{"compound": "rutile SnO₂", "space_group": "P4₂/mnm, no. 136", "system": "(001) slab, 8.0 Å film", "method": "PBE0@PBE", "calculated band gap [eV]": 2.9, "experiment": "bulk SnO2 (rutile, P42/mnm): band gap = 3.8 eV (powder, UV-vis-NIR diffuse reflectance)"}
{"compound": "PtZrSi₂", "space_group": "Pmc2₁, no. 26", "system": "(010) slab, 20.8 Å film", "method": "PBE", "calculated band gap [eV]": 0.0}
{"compound": "gamma-CuI", "system": "(110) slab, 4.2 Å film", "method": "PBEsol", "calculated band gap [eV]": 1.9, "experiment": "bulk CuI (F-43m): band gap = 3.12 eV"}
{"compound": "Na₂RbCsH₄O₄", "space_group": "Cm, no. 8", "method": "HSE06@PBE", "calculated band gap [eV]": 4.1}
{"compound": "TiRuHfN₃", "space_group": "Imm2, no. 44", "system": "(010) slab, 6.2 Å film", "method": "PBEsol", "calculated band gap [eV]": 0.0}
{"compound": "WSTe", "space_group": "R3m, no. 160", "system": "atomically thin sheet, 2 layers", "method": "HSE06@PBE", "calculated band gap [eV]": 0.6}
{"compound": "AgSe", "system": "(110) film, about 10 Å thick, with Br for the outermost Se", "method": "r²SCAN+SOC", "calculated band gap [eV]": 0.0}
{"compound": "C49 TiSi₂", "system": "(001) slab, 3.5 Å film", "method": "optB88-vdW", "calculated band gap [eV]": 0.0, "experiment": "bulk TiSi2 (C49, Cmcm): band gap = 0 eV (metallic, no gap)"}
{"compound": "anatase-type ZrO₂", "system": "(110) slab, 4.2 Å film", "method": "HSE06@PBE", "calculated band gap [eV]": 4.7, "experiment": "bulk ZrO2 (phase not stated): band gap = 5.8 eV"}
{"compound": "Ba2HfO4", "space_group": "I4/mmm", "method": "PBE", "calculated band gap [eV]": 3.5}
{"compound": "Si₂CN₄", "space_group": "Aea2, no. 41", "system": "(100) slab, 13.8 Å film", "method": "PBE+D3", "calculated band gap [eV]": 3.7}
{"compound": "W2GeSi3", "system": "(010) film, about 12 Å thick ({110} on the underlying tetragonal axes)", "method": "PBEsol", "calculated band gap [eV]": 0.0}
{"compound": "HfTiO4", "space_group": "C2/m", "system": "(100) surface, 12.1 Å film", "method": "r2SCAN", "calculated band gap [eV]": 3.9, "experiment": "HfTiO4 (orthorhombic, Pbcn): optical gap = 3.42 eV (film, annealed, indirect allowed transition, XPS Hf:Ti 0.38:0.62, optical absorption)"}
{"compound": "ZrTi5O6", "space_group": "P-6", "method": "PBEsol", "calculated band gap [eV]": 0.0}
{"compound": "ZnMgSiS₄", "space_group": "Imma, no. 74", "method": "LDA", "calculated band gap [eV]": 0.3}
{"compound": "Mg6SiSnGe", "space_group": "Imm2", "method": "HSE06@PBE", "calculated band gap [eV]": 0.5}
{"compound": "C", "system": "sheet", "method": "r2SCAN", "calculated band gap [eV]": 0.0}
{"compound": "Al₂InP₂As", "space_group": "Imm2, no. 44", "system": "(100) slab, 4.0 Å film", "method": "PBE+D3(BJ)", "calculated band gap [eV]": 2.0}
{"compound": "tetragonal CrB", "space_group": "I41/amd", "method": "r2SCAN", "calculated band gap [eV]": 0.0, "experiment": "CrB (orthorhombic, Bf type, Cmcm): band gap = 0 eV (metallic, no gap)"}
{"compound": "In", "system": "(001) film, about 12 Å thick, with Ag for the outermost In", "method": "WC", "calculated band gap [eV]": 0.0}
{"compound": "In₃Sb₃Se₂STe₆", "system": "atomically thin sheet", "method": "PBE", "calculated band gap [eV]": 0.6}
{"compound": "Mo2S3Se", "space_group": "Cm", "method": "r²SCAN+D3(BJ)", "calculated band gap [eV]": 0.9, "experiment": "Mo2S3Se (alloy, P63/mmc): optical gap = 1.79 eV (1 layer, photoluminescence)"}
{"compound": "fluorite-type SrCl₂", "method": "PBE+D4", "calculated band gap [eV]": 5.4, "experiment": "band gap = 7.5 eV (Cl K and L2)"}
{"compound": "ε-GaTe", "system": "atomically thin sheet, 2 layers", "method": "HSE06@PBE", "calculated band gap [eV]": 1.4, "experiment": "GaTe (C2/m): band gap = 1.67 eV (nanostructure, 4 layers, room-temperature photoluminescence peak)"}